hexagonal CrSi2: calculated and measured properties

Lattice constant c. Calculations give 6.315 Å with r2SCAN, 6.361 Å with PBE and 6.316 Å with PBEsol. Experiment gives 6.364 Å (hexagonal), 6.369 Å (hexagonal) and 6.371 Å (hexagonal).

Density. Calculations give 5.04 g/cm³ with PBE, 5.167 g/cm³ with r2SCAN and 5.167 g/cm³ with PBEsol. In the lab it is 4910 kg/m³, or 4.91 g/cm³ (C40).

C13. Calculations give 111.7 GPa with PBEsol, 121.5 GPa with PET-OMAD-S (machine-learned potential), 136 GPa with MACE-MPA-0 (machine-learned potential), 96.48 GPa with PW91, 123.2 GPa with PET-OMat-S (machine-learned potential), 116.2 GPa with r2SCAN+rVV10, 115.3 GPa with r2SCAN and 105.1 GPa with PBE. Measurements give 82.6 GPa (single crystal).

Direct gap. Calculations give 0.48 eV with AM05, 0.83 eV with SCAN, 0.75 eV with rSCAN, 0.53 eV with PBEsol, 0.65 eV with GW (G0W0 from PBE), 0.79 eV with r2SCAN, 0.52 eV with PBE, 0.97 eV with LAK, 1.59 eV with HSE06, 0.57 eV with revPBE, 0.62 eV with optB88-vdW, 0.51 eV with WC, 0.53 eV with PW91 and 0.50 eV with LDA. Experiment gives 0.67 eV (smallest direct gap, optical absorption).

Highest zone-center phonon (calculated without LO-TO splitting). Calculations give 356.7 cm⁻¹ with SevenNet-0 (machine-learned potential), 488.5 cm⁻¹ with TPSS, 489 cm⁻¹ with PET-OMat-S+D3(BJ) (machine-learned potential), 487.7 cm⁻¹ with LDA, 483.3 cm⁻¹ with PBEsol, 467.8 cm⁻¹ with PET-OMAD-S (machine-learned potential), 471 cm⁻¹ with PET-MAD-S 1.6 (machine-learned potential), 511.1 cm⁻¹ with HSE06, 491.2 cm⁻¹ with r2SCAN and 465.9 cm⁻¹ with PBE. Measurements give 456 cm⁻¹ (the highest Raman-active mode, at 295 K, by Raman spectroscopy, on a single crystal).

C11. Calculations give 461.5 GPa with r2SCAN+rVV10, 455.4 GPa with r2SCAN, 403.3 GPa with PBE, 388.3 GPa with PET-OMat-S (machine-learned potential), 380.9 GPa with PW91, 434.3 GPa with PBEsol, 365 GPa with MACE-MPA-0 (machine-learned potential) and 402.4 GPa with PET-OMAD-S (machine-learned potential). Experiment gives 372.2 GPa (single crystal).